Computed values

| Formula | Space group | System | Functional | Remark | Result | measured |
|---|---|---|---|---|---|---|
| orthorhombic CaCl2 | Pnnm | - | r2SCAN+rVV10 | - | average volume per atom 27.4 Å³/atom | volume = 28.09 Å³/atom (diffraction) |
| HgGa4As4Se | R3m | mobile electrons | HSE06 + SOC | - | maximum S²σ/τ at 600 K for abs(S) ≥ 100 μV/K 2.5 ×10¹⁰ W/(m K² s) | - |
| BaSr4S5 | Immm | holes | HSE06 + SOC | - | Seebeck coefficient at 900 K and a carrier concentration of 1e+18 cm⁻³ 747 μV K⁻¹; Seebeck coefficient at 900 K and a carrier concentration of 1e+19 cm⁻³ 549 μV K⁻¹; Seebeck coefficient at 900 K and a carrier concentration of 1e+20 cm⁻³ 354 μV K⁻¹; Seebeck coefficient at 900 K and a carrier concentration of 1e+21 cm⁻³ 173 μV K⁻¹ | - |
| BaSrMnSe3 | Pnma | at a temperature of 300 K | r2SCAN+rVV10 | - | κ-weighted median phonon group velocity for transport along the most conductive direction 1.4 km/s; median τ of heat-carrying phonons along the κ_max direction 6.8 ps | - |
| Sn2SeS | Pmn21 | - | r²SCAN | - | powder d_eff 16.2 pm/V; max. d_SHG (all polarizations parallel) 27.5 pm/V; Miller's rule coefficient Δ 0.008 pm/V | - |
| BaGaTaO5 | C2/c | - | r²SCAN | - | average on-site force constant of Ba 134 N/m; average on-site force constant of Ga 334 N/m; average on-site force constant of Ta 478 N/m; average on-site force constant of O 216 N/m | - |
| PtZn3 | I4/mmm | - | r²SCAN | - | ΔSC 0.015 meV; London penetration length 34 nm; coherence length 11000 nm; electronic specific heat coefficient γ including electron-phonon enhancement 2.8 mJ/(K² mol of formula units); sum of the spin-up and spin-down DOS at the Fermi energy 0.21 per eV per atom; unscreened plasma frequency 6.8 eV | - |
| BaLaAgTe2S | Cmcm | - | HSE06 + SOC | - | intrinsic Seebeck coefficient at 900 K with DOS scattering -496 μV K⁻¹ | - |
| Li4P2O7 | P-1 | at 600 K | r²SCAN | - | lattice contribution to the thermal conductivity parallel to a 3.0 W m-1 K-1; LTC along the b-axis 2.8 W m-1 K-1; κ_lat (c axis) 3.1 W m-1 K-1 | - |
| alpha-Li3BN2 | - | free holes | HSE06 + SOC | - | Seebeck coefficient at 600 K and a carrier concentration of 1e+18 cm⁻³ 742 μV K⁻¹; Seebeck coefficient at 600 K and a carrier concentration of 1e+19 cm⁻³ 544 μV K⁻¹; Seebeck coefficient at 600 K and a carrier concentration of 1e+20 cm⁻³ 346 μV K⁻¹; Seebeck coefficient at 600 K and a carrier concentration of 1e+21 cm⁻³ 150 μV K⁻¹ | - |
| TlCu3Se2 | C2/m | - | r2SCAN + SOC | The undoped crystal's own electrons and holes change the coefficient by 10 μV/K or more up to 10¹⁹ per cm³ at 300 K, up to 10²⁰ at 600 K and up to 10²⁰ at 900 K, and the second set's often at heavier doping and lower temperature too. Those values, of which some even have their sign reversed, hang on the gap, and on giving electrons and holes the same relaxation time. r2SCAN usually makes a gap too narrow. HSE06 gives these bands a gap of 0.62 eV | intrinsic Seebeck coefficient at 300 K with DOS scattering -198 μV K⁻¹; intrinsic Seebeck coefficient at 600 K with DOS scattering -136 μV K⁻¹; intrinsic Seebeck coefficient at 900 K with DOS scattering -112 μV K⁻¹ | - |
| BaCa2MgSi2O8 | P-3 | - | r²SCAN | - | fixed-lattice dE_CBM/dT at 300 K -0.50 meV/K; conduction band edge shift due to zero-point motion in a fixed cell -239 meV; electron–phonon renormalisation of the conduction band minimum at 300 K with fixed lattice parameters -321 meV | - |
| Ag(O2)F | C2221 | - | r²SCAN | without LO-TO splitting | highest optical phonon frequency at Γ 1413 1/cm | - |
| SrCaSeS | R3m | at a temperature of 600 K | r2SCAN+rVV10 | - | frequency at which the normalised accumulated lattice thermal conductivity reaches 50% 68 1/cm; frequency at which the normalised accumulated lattice thermal conductivity reaches 90% 136 1/cm | - |
| GaAl3As4 | P-43m | holes | r2SCAN + SOC | - | (PF/τ)_max (300 K) 9.9 ×10¹⁰ W/(m K² s); (PF/τ)_max (600 K) 36 ×10¹⁰ W/(m K² s); (PF/τ)_max (900 K) 72 ×10¹⁰ W/(m K² s) | - |
| ZnPdTeO6 | P-31c | - | r²SCAN | - | phonon cut-off frequency ν_max 695 1/cm; highest LO phonon frequency at Γ 694 1/cm; DOS-weighted average phonon frequency ωav 395 1/cm; Debye temperature from the mean phonon frequency 757 K; largest gap in the vibrational density of states (VDOS) 116 1/cm; zero-point vibrational energy (ZPVE) 73.4 meV per atom | - |